First-principles data

CsNaO2Cl (space group Cm) / r²SCAN (remark: without LO-TO splitting) / highest zone-center phonon frequency: 1192 cm⁻¹
TiGeO₄ (space group I4̄m2, No. 119), -3.6% equibiaxial strain in (110), other strain components zero / GGA-PBEsol (remark: without LO-TO splitting) / highest zone-center phonon frequency: 830 cm⁻¹
InZn₂Lu (space group Fm3̄m, No. 225) / PET-OMat-S (machine-learned potential) (remark: without LO-TO splitting) / highest zone-center phonon frequency: 145 cm⁻¹
CdBeGe₂As₄ (space group I4̄, No. 82), +2% [001] uniaxial strain / GGA-PBEsol (remark: without LO-TO splitting) / highest zone-center phonon frequency: 480 cm⁻¹
In₇PSb₆ (space group I4̄m2, No. 119) / r²SCAN (remark: without LO-TO splitting) / highest zone-center phonon frequency: 270 cm⁻¹
CaBa₄Se₅ (space group R3̄m, No. 166) / r²SCAN (remark: without LO-TO splitting) / highest zone-center phonon frequency: 215 cm⁻¹
CsRb2KH4 (space group P4/mmm), -3% biaxial strain in the (001) plane / GGA-PBEsol (remark: without LO-TO splitting) / highest zone-center phonon frequency: 711 cm⁻¹
Al₂In₃P₅ (space group I4̄m2, No. 119) / r²SCAN (remark: without LO-TO splitting) / highest zone-center phonon frequency: 430 cm⁻¹
HfBaP₂O₈ (space group P3̄m1, No. 164) / MACE-MPA-0 (machine-learned potential) (remark: without LO-TO splitting) / highest zone-center phonon frequency: 1145 cm⁻¹
In4NAs3 (space group P3m1) / MACE-MPA-0 (machine-learned potential) (remark: without LO-TO splitting) / highest zone-center phonon frequency: 502 cm⁻¹
ScCsS₂ (space group P6₃/mmc, No. 194), -4.5% [11̄00] uniaxial strain, lateral dimensions fixed / r²SCAN (remark: without LO-TO splitting) / highest zone-center phonon frequency: 384 cm⁻¹
GaYMgGe₂ (space group P3m1, No. 156) / MACE-MPA-0 (machine-learned potential) (remark: without LO-TO splitting) / highest zone-center phonon frequency: 260 cm⁻¹
BAl₂N₃ (space group Cc, No. 9) / r²SCAN (remark: without LO-TO splitting) / highest zone-center phonon frequency: 864 cm⁻¹
BSeCl (space group Amm2, No. 38), +1% [010] uniaxial strain / r2SCAN+D3(BJ) (remark: without LO-TO splitting) / highest zone-center phonon frequency: 990 cm⁻¹
FeCo₂Si (space group Fm3̄m, No. 225), biaxially strained by +2.25% in the (001) plane / PET-OMat-S (machine-learned potential) (remark: without LO-TO splitting) / highest zone-center phonon frequency: 300 cm⁻¹
Mo₄W₅ (space group I4/mmm, No. 139), at a pressure of 5 GPa / GGA-PBEsol (remark: without LO-TO splitting) / highest zone-center phonon frequency: 258 cm⁻¹
Al3BN2As2 (space group Cm) / PET-OMat-S (machine-learned potential) (remark: without LO-TO splitting) / highest zone-center phonon frequency: 778 cm⁻¹
CdHg3ZnS5 (space group R3m), at 2 GPa / GGA-PBEsol (remark: without LO-TO splitting) / highest zone-center phonon frequency: 331 cm⁻¹
NbTl₃O₄ (space group Imm2, No. 44), at a pressure of 2 GPa / r²SCAN (remark: without LO-TO splitting) / highest zone-center phonon frequency: 837 cm⁻¹
ScLiCs₂Cl₆ (space group P3̄m1, No. 164), in the unit cell of Cs₂LiAlCl₆ / GGA-PBEsol (remark: without LO-TO splitting) / highest zone-center phonon frequency: 422 cm⁻¹
wurtzite zinc(II) sulfide, -0.8% [112̄0] uniaxial strain / GGA-PBEsol (remark: without LO-TO splitting) / highest zone-center phonon frequency: 338 cm⁻¹ [measured: unstrained ZnS (F-43m): highest zone-centre phonon = 277.5 cm⁻¹ (16 K, Raman scattering)]
Ge₂Sn₃ (space group R3m, No. 160), biaxially strained by +1.5% in the (0001) plane / r²SCAN (remark: without LO-TO splitting) / highest zone-center phonon frequency: 224 cm⁻¹
SnHgAg₂S₄ (space group I4̄2m, No. 121), -0.5% [001] uniaxial strain / r²SCAN (remark: without LO-TO splitting) / highest zone-center phonon frequency: 334 cm⁻¹
InScFr₂I₆ (space group Fm3̄m, No. 225) / GGA-PBEsol (remark: without LO-TO splitting) / highest zone-center phonon frequency: 198 cm⁻¹
Ga₂Ir₂YMg (space group P3̄m1, No. 164), biaxially strained by +1% in the (0001) plane / MACE-MPA-0 (machine-learned potential) (remark: without LO-TO splitting) / highest zone-center phonon frequency: 265 cm⁻¹
A15 SnMo₃, biaxially strained by -0.8% in the (110) plane / PET-MAD-S 1.6 (machine-learned potential) (remark: without LO-TO splitting) / highest zone-center phonon frequency: 242 cm⁻¹
MoNb₅ (space group Cmmm, No. 65), -2.4% [010] uniaxial strain / HSE06 (remark: doubtful: differences from other cells or methods may come from unequal k-meshes, smearings or other settings; without LO-TO splitting) / highest zone-center phonon frequency: 242 cm⁻¹
AgYGe₂S₄ (space group P2/m, No. 10) / PET-OMat-S (machine-learned potential) (remark: without LO-TO splitting) / highest zone-center phonon frequency: 279 cm⁻¹
LuScSi2O7 (space group C2) / r²SCAN (remark: without LO-TO splitting) / highest zone-center phonon frequency: 1107 cm⁻¹
SnCSi (space group Imm2), +1.2% biaxial strain in the (001) plane / GGA-PBEsol (remark: without LO-TO splitting) / highest zone-center phonon frequency: 588 cm⁻¹
AlNi₂Pd (space group P4/mmm, No. 123), at a pressure of 2.5 GPa / PET-OMat-S (machine-learned potential) (remark: without LO-TO splitting) / highest zone-center phonon frequency: 312 cm⁻¹
Ga₅IrTi₃ (space group P6̄2m, No. 189) / GGA-PBEsol (remark: without LO-TO splitting) / highest zone-center phonon frequency: 264 cm⁻¹